Computed values

HSE06@PBE predicts that ordered K0.5Na0.5H2N (Pm) (at 3 GPa) has a theoretical band gap of 3.80 eV. PW91 predicts that NbTi2Si6 (C222) has a DOS within ~0.2 eV of EF of 0.311 states/eV per atom. DFT-r2SCAN predicts that W2CoB2 (Immm) has a DOS within ~0.2 eV of EF of 0.464 states/eV per atom. DFT-PBEsol gives AlBAs2 (R3m) (remark: without LO-TO splitting) a top zone-centre optical mode of 631 1/cm. SevenNet-l3i5+D3(BJ) (machine-learned potential) gives InGaSb2 (P3m1) a formation energy per atom of -0.05 eV/atom. DFT-r2SCAN predicts that a sheet of Mo2SeTe3 (+1% uniaxial strain along a shortest lattice vector) (remark: doubtful) has an IP of 5.29 eV. DFT-PBEsol predicts that Cd2ZnS2Se (Imm2) (+2% uniaxial strain along [100]) has an a of 4.151 angstrom, a lattice constant b of 12.16 angstrom, a lattice parameter c of 5.713 angstrom, a density ρ of 4.989 g/cc, an average nearest-neighbor distance of 2.415 angstrom and a shortest Zn nearest-neighbour distance of 2.319 angstrom. DFT-PBEsol gives BaMg2Bi2 (P-3m1) a second-order elastic constant C33 of 59.54 GPa, a second-order elastic constant C44 of 25.66 GPa, a VRH Poisson's ratio of 0.238, a longitudinal wave speed cL in a polycrystal of 3.294 km/s, a transverse elastic wave velocity in the polycrystal of 1.932 km/s and a Debye temperature (elastic) of 198.2 K. DFT-r2SCAN predicts that ordered Cs0.5Li1.5S (P-3m1) has a theoretical Eg (direct) of 3.300 eV. rSCAN gives Li6CdCl8 (Fm-3m) a CBM effective mass of 0.46 m_0. GW (G0W0 from PBEsol) gives ordered Ge0.5Si0.5O2 (Cmmm) (+3% uniaxial strain along [100]) a theoretical band gap of 5.53 eV. DFT (LDA) predicts that TaSbO5 (Pm) has a density ρ of 6.703 g/cc, an average nearest-neighbor distance of 1.914 angstrom, an a of 3.837 angstrom, a lattice constant b of 3.814 angstrom, a lattice parameter c of 6.701 angstrom and a conventional unit-cell parameter β of 104.8 °. DFT-PBEsol gives NaBa4Sb3O (I4/mcm) a hole effective mass (harmonic mean over directions) of 0.673 m_0. DFT (LDA) gives CaCu5-type LaNi5 a magnetic moment per atom of 0.00 μB per atom. DFT-PBE predicts that Al3PAs2 (Imm2) (at 1.5 GPa) has a lowest zone-center optical phonon frequency (negative if imaginary) of 93.83 1/cm. DFT (LDA) gives Al7P2As5 (R3m) a CBM effective mass of 0.34 m_0. DFT-r2SCAN gives SiO2 (Pccn) (+2% biaxial strain in the (100) plane) (remark: doubtful) an energy relative to the unstrained structure of 6.713 meV atom⁻¹. PBE+D3(BJ) gives Hf3V2Se8Te2 (P3m1) (-0.75% uniaxial strain along [1-100]) a mean lateral strain ε_lat of 0.188 %. MACE-MPA-0 (machine-learned potential) predicts that MgMnGe2N4 (Cm) (remark: not the ground state; without LO-TO splitting) has a top zone-centre optical mode of 826 1/cm. DFT-PBEsol gives fcc Co (remark: doubtful) a second-order elastic constant C12 of 196.6 GPa, a VRH Poisson's ratio of 0.292 and a longitudinal wave speed cL in a polycrystal of 6.536 km/s. In experiments on Co (Fm-3m), the C12 is 160 GPa (298 K) and the Poisson's ratio is 0.337 (β (fcc), 298 K). In experiments on Co (P63/mmc), the longitudinal speed of sound is 5.73 km/s (polycrystal). rSCAN gives CsCl-type TaRu a DOS within ~0.2 eV of EF of 1.477 states/eV per atom. DFT-PBE gives B2 RuAl a DOS within ~0.2 eV of EF of 0.788 states/eV per atom. DFT-PBE predicts that ordered CdS0.5Se0.5 (Cm) (-1% biaxial strain in the (100) plane) has a d_max from Se to its first coordination shell of 2.666 angstrom and a strain along the (100) plane normal of 1.140 %. DFT (LDA) predicts that ordered Cd2PbSe0.5S2.5 (P3m1) has a volume of 27.5 A^3/atom.